Computed values

Crystal & Space group & Theory & Result & experiment \\
\hline
HfTiCu$_{3}$ & No. 129 & r2SCAN & principal component of the electric field gradient at the hafnium site 8.94 ×10²¹ V/m²; hafnium electric field gradient (EFG) asymmetry parameter 0.00; modulus of the hafnium nuclear quadrupole coupling e²Qq/h 729 MHz; highest Hf NQR frequency 156 MHz; principal component of the electric field gradient at the titanium site 2.16 ×10²¹ V/m²; titanium electric field gradient (EFG) asymmetry parameter 0.00 & - \\
Sr2Ir4GaSn3 & P-4m2 & r2SCAN & electron occupation of the 5d subshell per iridium atom 8.3; band center ε_5d − E$_{F}$ of occupied Ir states -2.50 eV; electron occupation of the 4s subshell per gallium atom 1.3; band center ε_4s − E$_{F}$ of occupied Ga states -6.56 eV; electron occupation of the 4p subshell per gallium atom 2.1; band center ε_4p − E$_{F}$ of occupied Ga states -3.47 eV & - \\
ZrBr$_{2}$ & No. 2 & r2SCAN+rVV10 & electron DOS effective mass 4.8 m_e; N$_{C}$ (300 K) 2.7e+20 cm^-3; energy of the next same-spin conduction band above the lowest conduction band 0.19 eV; effective mass (holes) 5.8 m_e; density of states effective mass of holes 7.6 m_e; valence-band effective DOS at 300 K 5.3e+20 cm^-3 & - \\
Ca$_{2}$Co$_{12}$Si$_{7}$ & No. 174 & r2SCAN & average net Bader charge per Ca atom 1.35 e; average net Bader charge per Co atom -0.37 e; average net Bader charge per Si atom 0.25 e & - \\
Li2PbSiSeS3 & Cm & HSE06 & calculated lowest direct bandgap 2.88 eV; calculated energy gap including spin-orbit interaction 1.92 eV; calculated minimum vertical band gap in the presence of SOC 2.05 eV & - \\
Sr$_{4}$Fe$_{3}$RuO$_{12}$ & No. 123 & r2SCAN+U & average net Bader charge per Sr atom 1.64 e; average net Bader charge per Fe atom 1.96 e; average net Bader charge per Ru atom 2.15 e; average net Bader charge per O atom -1.21 e & - \\
RbNa(BF$_{4}$)$_{2}$ & No. 166 & r2SCAN & average net Bader charge per Rb atom 0.94 e; average net Bader charge per Na atom 0.93 e; average net Bader charge per B atom 2.52 e; average net Bader charge per F atom -0.86 e & - \\
Rb$_{2}$AgYbCl$_{6}$ & No. 225 & r2SCAN+rVV10 & principal component of the electric field gradient at the chlorine site 6.50 ×10²¹ V/m²; chlorine electric field gradient (EFG) asymmetry parameter 0.07; modulus of the chlorine nuclear quadrupole coupling e²Qq/h 12.8 MHz; highest Cl NQR frequency 6.42 MHz & - \\
tetragonal MnC4N6 & P4_2/mnm, No. 136 & r2SCAN & highest spin moment in any atom-centred sphere 4.17 μB; average spin splitting in the highest 1 eV of occupied states 0.023 eV; mean spin-splitting energy over the first 1 eV of the unoccupied bands 0.027 eV; ΔE (lowest non-altermagnetic order minus lowest altermagnetic order) 5.2 meV per magnetic atom & MnC4N6 (Pnnm): ordered moment 4.61 μB (for Mn, neutron powder diffraction) \\
Hf$_{4}$As$_{3}$P & No. 164 & r2SCAN & PDOS(E$_{F}$) of hafnium 5d orbitals per eV per atom of Hf 0.45; PDOS(E$_{F}$) of arsenic 4s orbitals per eV per atom of As 0.004; PDOS(E$_{F}$) of arsenic 4p orbitals per eV per atom of As 0.042; PDOS(E$_{F}$) of phosphorus 3p orbitals per eV per atom of P 0.031 & - \\
CaBi$_{2}$MnO$_{6}$ & No. 146 & r2SCAN+U & E above hull 68 meV per atom; crystal density 7.54 g/cc; ΔE$_{f}$ with SOC -1.808 eV atom⁻¹ & - \\
LiFeSi$_{2}$O$_{6}$ pyroxene & No. 15 & r2SCAN+U shifted to the HSE06 gap & static index of refraction (electronic only) 1.75; electronic part of the relative permittivity (ε$_{el}$) 3.07; RI at 589 nm 1.79; optical anisotropy Δn in the long-wavelength limit 0.029; optical anisotropy Δn (589 nm) 0.038; Abbe number (ν$_{d}$) 30 & - \\